{"compound": "Al₃Ir₂Nb", "space_group": "P4/mmm, No. 123", "method": "PBEsol", "lowest optical phonon at the zone centre (negative if imaginary) [cm⁻¹]": 92.13}
{"compound": "Br₅ClGeRb₂", "space_group": "I4mm, No. 107", "system": "biaxially strained by +2.4% in the (001) plane, cell otherwise fixed", "method": "PET-MAD-S 1.6 (machine-learned potential)", "energy relative to the unstrained cell [meV/atom]": 2.991, "mean in-plane stress, positive in tension [GPa]": 0.594}
{"compound": "BrCuO", "space_group": "Pna2₁, No. 33", "method": "r2SCAN+D3(BJ)", "density [g/cm³]": 4.484, "mean distance to the nearest neighbour [Å]": 2.008, "lattice constant a [Å]": 11.06, "lattice constant b [Å]": 6.704, "lattice constant c [Å]": 12.74, "mean distance from the Br site to its first shell of neighbours [Å]": 2.364}
{"compound": "Co₆IrPt", "space_group": "P4/mmm, No. 123", "method": "PBEsol", "density of states within about 0.2 eV of the Fermi level [states/eV per atom]": 1.505, "spin polarisation near the Fermi level [%]": -24.10, "largest spin moment on one atom [μB]": 1.692}
{"compound": "ordered AlAs₀.₇₅Sb₀.₂₅", "space_group": "P-4m2, No. 115", "method": "PBEsol", "hole mass (harmonic mean over directions) [m_e]": 0.217}
{"compound": "C18H12N4", "space_group": "P-1", "method": "HISS", "computed smallest direct gap [eV]": 2.601}
{"compound": "FeLi₂Ni", "space_group": "P4mm, No. 99", "method": "optPBE-vdW", "density of states within about 0.2 eV of the Fermi level [states/eV per atom]": 0.897, "mean Fermi velocity [10⁵ m/s]": 2.922, "spin polarisation near the Fermi level [%]": -52.72, "largest spin moment on one atom [μB]": 2.545, "magnetocrystalline anisotropy (positive for an easy axis) [meV/atom]": 0.000, "magnetocrystalline anisotropy per volume (positive for an easy axis) [MJ/m³]": 0.001}
{"compound": "O₃PbSn", "space_group": "R-3, No. 148", "system": "uniaxially strained by +4.5% along [1-100], zero transverse strain", "experiment": "unstrained O3PbSn (Fd-3m): band gap = 2.8 eV (powder, UV-vis diffuse reflectance)", "method": "HSE06", "computed smallest direct gap [eV]": 4.323}